Calculations on HfO2 (hafnia) (#29) with GLLB-SC yield a directionally averaged hole effective mass (harmonic mean) of 1.600 m₀.

With LAK, we obtain for In1 N2 Sc1 (#156) (remark: doubtful) a directionally averaged hole effective mass (harmonic mean) of 1.320 m₀.

Calculations on O6 Pb2 Sc1 Ta1 (#25) (-1% strain applied along the [100] axis) with r2SCAN (remark: doubtful) yield a directionally averaged hole effective mass (harmonic mean) of 0.554 m₀.

Calculations on ScInAl2O6 (R3) with PBE yield a directionally averaged hole effective mass (harmonic mean) of 2.014 m₀.

With LDA+U, we obtain for Cu7 In1 O4 (#12) (remark: doubtful) a directionally averaged hole effective mass (harmonic mean) of 1.445 m₀.

Calculations on ZrTiO4 (zirconium titanate) (#115) (P = 10 GPa) with rSCAN (remark: doubtful) yield a directionally averaged hole effective mass (harmonic mean) of 1.164 m₀.

Calculations on Cd1 Mg1 O4 Pb2 (#107) with r2SCAN+rVV10+SOC yield a directionally averaged hole effective mass (harmonic mean) of 1.099 m₀.

With PBEsol, we obtain for Al1 La1 Lu2 O6 (#87) (remark: doubtful) a directionally averaged hole effective mass (harmonic mean) of 1.509 m₀.

Calculations on cubic cesium lead bromide (#221) (strained +3% in shear between [110] and [001]) with GLLB-SC yield a directionally averaged hole effective mass (harmonic mean) of 0.179 m₀. Measurements on unstrained CsPbBr3 (Pnma) find a hole mass of 0.24 m_e (single crystal, angle-resolved photoelectron spectroscopy).

Calculations on K1 Nb1 O6 Sr1 Zr1 (#129) (+0.75% equibiaxial strain in (001)) with PBEsol (remark: doubtful) yield a directionally averaged hole effective mass (harmonic mean) of 1.593 m₀.

Calculations on Al1 Ba1 H1 Si1 (#156) ((0001)-plane biaxial strain: +1%, cell clamped out of plane) with PBE yield a directionally averaged hole effective mass (harmonic mean) of 0.694 m₀, an energy relative to the unstrained structure of 1.877 meV/atom and a half-trace of the in-plane stress tensor (compression negative) of 1.478 GPa.

Calculations on a sheet of TaNbSe2S2I4 (+3% uniaxial strain in its plane, at right angles to a shortest lattice vector, other dimensions held) with PBEsol (remark: doubtful) yield a directionally averaged hole effective mass (harmonic mean) of 1.549 m₀.